First-principles data

Formula & Space group & System & Functional & Remark & Result & experimental value \\
\hline
HgV$_{2}$S$_{4}$ & Fd$\bar{3}$m & - & MACE-MPA-0 (machine-learned potential) & - & volume 20.2 Å³/atom & - \\
MgI2 & R-3m & +3% biaxial strain in the (0001) plane, other dimensions held & PET-OMat-S+D3(BJ) (machine-learned potential) & - & lowest optical phonon at the zone centre (negative if imaginary) 60.76 cm⁻¹ & - \\
zinc silicon nitride (ZnSiN$_{2}$) & P3m1 & - & HSE03 & - & computed smallest direct gap 1.633 eV & - \\
ThReB$_{4}$ & Cmmm & (001) in-plane biaxial strain of -1% & DFT (r2SCAN) & - & density of states within about 0.4 eV of the Fermi level 0.222 states/eV per atom; energy relative to the unstrained cell 3.743 meV/atom; mean in-plane stress, positive in tension -5.547 GPa & - \\
NbAl & P4/mmm & - & DFT (PBEsol) & - & density of states within about 0.2 eV of the Fermi level 0.533 states/eV per atom; mean Fermi velocity 5.561 10⁵ m/s; elastic constant C11 311.6 GPa; elastic constant C12 42.44 GPa; elastic constant C13 111.1 GPa; elastic constant C33 214.0 GPa & - \\
HgSTe$_{4}$ & Pmmn & - & DFT (PBE) & doubtful & density of states within about 0.4 eV of the Fermi level 0.532 states/eV per atom & - \\
vanadia (V$_{2}$O$_{5}$) & - & 2D slab, biaxial strain ε$_{∥}$ = +1.5% & PBEsol+U & - & electron affinity 6.74 eV & - \\
Sr2ZnMoO6 & Fm-3m & at 2.5 GPa & DFT (LDA) & - & computed band gap 2.02 eV & Sr2ZnMoO6 (I4/m) at ambient pressure: band gap 2.7 eV (powder, diffuse reflectance) \\